DFT results

| Crystal | Space group | System | Functional | Remark | Result | lab value |
|---|---|---|---|---|---|---|
| Na4USe5 | I4/m | - | DFT-r2SCAN | - | net moment 0.0 μB/atom | - |
| (10-2) K1 P2 S6 Sb1 surface | P21, no. 4 | - | DFT-r2SCAN | - | surface energy 0.1 J/m2 | - |
| Au1 Cl48 Cs8 K8 Pb15 | P1, no. 1 | - | r2SCAN+rVV10 | - | theoretical band gap 0.6 eV | - |
| In1 S3 Si1 | P-31m, no. 162 | neutral silicon vacancy, silicon chemical potential at its upper limit | r2SCAN+rVV10 | - | defect formation energy 3.0 eV | - |
| As1 Cr1 Ti1 | P-62m, no. 189 | - | DFT-r2SCAN | - | bulk modulus 116 GPa | - |
| Ni2 O9 V4 | P-1, no. 2 | - | r2SCAN+U | - | net moment 0.0 μB/atom | - |
| La8 O32 Sb1 V7 | P1, no. 1 | treated as non-magnetic | DFT-HSE06 | - | volume 14 Å³/atom | - |
| Be7 Sb16 Sn8 Zn1 | I-4, no. 82 | - | DFT-r2SCAN | - | net moment 0.0 μB/atom | - |
| Mg4HgS5 | R3m | - | DFT-r2SCAN | - | net moment 0.0 μB/atom | - |
| (121) Ag4 Nd3 Sn4 surface | Immm, no. 71 | - | DFT-r2SCAN | - | surface energy 0.9 J/m2 | - |
| Ge1 Sc1 Te3 | P-31m, no. 162 | neutral germanium vacancy, germanium chemical potential at its upper limit | r2SCAN+rVV10 | - | defect formation energy 1.7 eV | - |
| Ba8 Ir1 O2 | C2/m, no. 12 | - | DFT-r2SCAN | - | shear modulus 5 GPa; Young's modulus 13 GPa | - |
| ordered AgAlTe0.5S1.5 | C2, no. 5 | - | r2SCAN+rVV10 | - | density 4.45 g/cm³; energy above competing phases 70 meV/atom; cohesive energy 3.94 eV/atom | - |
| C4 N4 Pt1 Zn1 | P42/mcm, no. 132 | - | r2SCAN+rVV10 | - | net moment 0.0 μB/atom | - |
| LiRuSn4 | I4/mcm | - | r2SCAN+rVV10 | - | volume 20 Å³/atom | volume = 20.43 Å³/atom (diffraction) |
| wurtzite CdTe | - | anion: Te | r2SCAN+rVV10 | - | energy of hydrolysis to H2Te 0.78 eV per H₂O | - |
| (001) N4 Sc5 Zr1 surface | C2/m, no. 12 | - | r2SCAN+rVV10 | - | work function 3.6 eV | - |
| Al4 Ni2 Sc3 | Cmcm, no. 63 | - | DFT-r2SCAN | - | density 4.12 g/cm³; energy above competing phases 3 meV/atom; cohesive energy 4.61 eV/atom; states at Fermi level 0.51 per eV per atom | - |
| Sr2Mg2P3 | C2/m | - | r2SCAN+rVV10 | - | density 3.15 g/cm³; energy above competing phases 28 meV/atom; cohesive energy 3.75 eV/atom | - |
| La4Sb3 | I-43d | (110) surface | DFT-r2SCAN | - | surface energy 0.9 J/m2 | - |
| F6 Nb1 Tl1 | R-3, no. 148 | - | r2SCAN+rVV10 | - | net moment 0.0 μB/atom | - |
| (10-11) Chevrel-phase Mo3Se4 surface | - | - | PET-MAD, on structures that it relaxed and DFT didn't | on (10−11), O next to Mo, H to Se | barrier to splitting gaseous H2O by a learned potential, which relaxed the structures 0.29 eV; barrier to splitting adsorbed H2O by a learned potential, which relaxed the structures 1.13 eV; transition-state energy for splitting H2O by a learned potential, which relaxed the structures 0.29 eV; energy of H2O's fragments side by side by a learned potential, which relaxed the structures 0.24 eV | - |
| (0001) Al1 Bi1 Mg14 surface | P-6m2, no. 187 | - | DFT-r2SCAN | - | surface energy 0.5 J/m2 | - |
| Sr2ScGaO5 | Ima2 | - | DD-RSH-CAM with spin-orbit coupling | - | theoretical excess of the least direct gap over the band gap by DD-RSH-CAM 0.00 eV | - |